| formula | space group | theory | bulk modulus [GPa] | experiment |
|---|---|---|---|---|
| C13H11NSSe | P-1 | r²SCAN+rVV10 | 12 | - |
| Sr8Rh2Pd | P-1 | r2SCAN | 18 | - |
| Pr5Bi3 | P63/mcm | r²SCAN+rVV10 | 59 | - |
| C4 Mg1 Y8 | C2/m | r2SCAN | 67 | - |
| B2 Mn1 Ti2 | P4/mbm | r2SCAN | 239 | - |
| Al1 Ce1 K2 O12 Si4 | C2/c | r²SCAN+U | 48 | - |
| CaRh5Sb2 | Immm | r2SCAN | 143 | - |
| C8H4N2O2 | P21/c | r²SCAN+rVV10 | 17 | - |
| Ag2 Ge1 Mn2 S6 | C2/m | r2SCAN | 43 | - |
| Mo2 Ni3 P1 | P63/mmc | r2SCAN | 272 | - |
| O3 Sb1 Tl1 | P-31c | r²SCAN+rVV10 | 43 | - |
| Rh4 Sb3 Sr2 Zn1 | P-4m2 | r2SCAN | 105 | - |
| Ru2P (diruthenium phosphide) | Pnma | r2SCAN | 255 | - |
| Cr2 O6 Sn1 Zn1 | R3 | r²SCAN+U | 206 | - |
| Ni1 Ru1 Zr4 | I422 | r2SCAN | 119 | - |
| Ir1 Mg4 Ni1 | P4/mmm | r2SCAN | 71 | - |
| Ba2MgPd4Ga3 | P-4m2 | r2SCAN | 70 | - |
| Pd3 Pt4 Sb1 | I4/mmm | r2SCAN | 210 | - |
| La1 Mg1 Te2 | Amm2 | r²SCAN+rVV10 | 46 | - |
| Ge1 Sr1 Zn1 | P63/mmc | r2SCAN | 52 | - |
| C1 S1 Sc2 | R-3m | r2SCAN | 132 | - |
| IrPt | R-3m | r2SCAN | 316 | Ir0.5Pt0.5 (fcc solid solution, Fm-3m): bulk modulus = 321 GPa (300 K, synchrotron XRD in diamond anvil cell) |
| SrCu(OH)4·H2O | P2/c | r2SCAN | 42 | - |
| Zr4SiC2Sb | P-6m2 | r2SCAN | 150 | - |
| Mg1 Ru5 Ta4 | P4/mmm | r2SCAN | 211 | - |
| Al4 Ca2 Pd1 Pt3 | P-4m2 | r2SCAN | 110 | - |
| Al3 Ca3 Nb1 O14 Si2 | P321 | r2SCAN | 113 | - |
| (H3O)2KAlF6 | Pa-3 | r2SCAN | 35 | - |
| O6 Rh1 Sr3 | R-3 | r2SCAN | 98 | - |
| P1 Pd1 Sr5 | P21/m | r²SCAN+rVV10 | 17 | - |
| Ag1 O8 Sc1 Se2 | C2/m | r2SCAN | 38 | - |
| Ba4 Bi1 Sn1 | I41/amd | r2SCAN | 22 | - |